DFT results

Formula	Symmetry	Method	Volume [Å³/atom]	experiment
KCuS	Pnma, No. 62	r2SCAN	29.4	-
Li<sub>3</sub>BiO<sub>3</sub>	R-3, No. 148	HSEsol	13.0	Li3BiO3 (P-1): volume = 12.51 Å³/atom (diffraction)
Ba<sub>2</sub>N	R-3m, No. 166	rev-vdW-DF2	34.0	volume = 35.03 Å³/atom (293 K, diffraction)
CuP2O6	I4122	PBEsol	27.0	CuP2O6 (C2/c): volume = 11.86 Å³/atom (diffraction)
MgThF<sub>6</sub>	Fm-3m, No. 225	r2SCAN	18.8	-
C3S2Cl4	P-1	r2SCAN+D4	21.8	-
Cs3CoFeO5	C2221	r2SCAN+U	20.7	-
K<sub>3</sub>Lu<sub>5</sub>O<sub>9</sub>	P-31m, No. 162	HSE06	15.3	-
CaPdAl2	Cmcm	r2SCAN	20.0	-
NdFeO<sub>3</sub>	R-3c, No. 167	r2SCAN	11.8	NdFeO3 (Pnma): volume = 11.82 Å³/atom (293 K, diffraction)
Sc<sub>2</sub>NiPt	Fm-3m, No. 225	r2SCAN	16.7	-
Cs2Ni(CN)3	I-4	r2SCAN	29.4	-
MoSCl<sub>3</sub>	C2/c, No. 15	PBE	28.6	MoSCl3 (Pnma): volume = 25.29 Å³/atom (293 K, diffraction)
LiB<sub>2</sub>H<sub>7</sub>	C2, No. 5	PBE	9.6	-
Zr3Nb2N6	C2/m	r2SCAN	12.1	-
ThIr	Pnma, No. 62	r2SCAN	23.5	-